DFT results

- Hf2ZrCN2 (C2), Imm2 ordering: GGA-PBE atomic volume 12.1 Å³/atom
- rutile (titanium dioxide), (001) plane strained biaxially by -1%: PET-OMat-S+D3(BJ) (machine-learned potential) atomic volume 10.4 Å³/atom [lab value: unstrained TiO2 (P42/mnm): volume = 10.41 Å³/atom (diffraction)]
- Al3Zn (Pm-3m): AM05 atomic volume 15.6 Å³/atom
- MnP-type NiSi (Pnma), -1% biaxial strain in the (001) plane: PET-OMat-S (machine-learned potential) atomic volume 12.0 Å³/atom [lab value: unstrained NiSi (Pnma): volume = 12.09 Å³/atom (diffraction)]
- ZnSnO3 (R3m): MACE-MPA-0+D3(BJ) (machine-learned potential) atomic volume 12.1 Å³/atom
- Sr3VSnO7 (I4mm): PBE+U atomic volume 14.0 Å³/atom
- CrFe3O6 (R3): PET-OMat-S (machine-learned potential) atomic volume 10.5 Å³/atom
- Ru2CoCu (Pmmm): GGA-PBEsol (remark: doubtful) atomic volume 12.1 Å³/atom
- TaSi2CGe2 (Cm): GGA-PBE atomic volume 17.5 Å³/atom
- D022 vanadium trialuminide, (001) plane strained biaxially by +1.2%: PET-MAD-S 1.6 (machine-learned potential) atomic volume 14.7 Å³/atom
- CdHgSSe (Pmm2), +1.2% biaxial strain in the (001) plane: Stillinger-Weber (force field) atomic volume 26.7 Å³/atom
- AgBr (silver bromide) (F-43m), (001) plane strained biaxially by +1%: r²SCAN atomic volume 30.4 Å³/atom [lab value: unstrained AgBr (Fm-3m): volume = 24.07 Å³/atom (diffraction)]
- HgZnTe2 (R3m): Stillinger-Weber (force field) atomic volume 30.9 Å³/atom
- Cs2HgSe (Fm-3m): GGA-PBEsol atomic volume 37.8 Å³/atom
- SrCaRu2O6 (I-42m), (001) plane strained biaxially by -0.8%: MACE-MPA-0 (machine-learned potential) atomic volume 12.1 Å³/atom
- TiSi3O8 (P3m1): rigid-ion Morse (force field) atomic volume 18.5 Å³/atom
- CoNi4Si10 (R-3m): DFT-LDA atomic volume 12.7 Å³/atom
- Ta2N2PCl (Pc), -2% biaxial strain in the (010) plane: PET-MAD-S 1.6 (machine-learned potential) atomic volume 13.9 Å³/atom
- LiRuIn2 (Fm-3m): MS2 atomic volume 16.6 Å³/atom [lab value: volume = 16.69 Å³/atom (diffraction)]
- FeCo2NiB4 (Pm), (100) plane strained biaxially by -1.5%: GGA-PBE atomic volume 7.7 Å³/atom
- Li5F3Cl2 (R-3m), at 3 GPa: r²SCAN atomic volume 10.7 Å³/atom
- GeTi2O6 (C2): MACE-MPA-0 (machine-learned potential) atomic volume 18.2 Å³/atom
- PbSnSeTe (P4/mmm), -1.5% uniaxial strain along [100]: AM05 atomic volume 30.1 Å³/atom
- delta-titanium nitride: DFT-LDA atomic volume 9.1 Å³/atom [lab value: volume = 9.49 Å³/atom (diffraction)]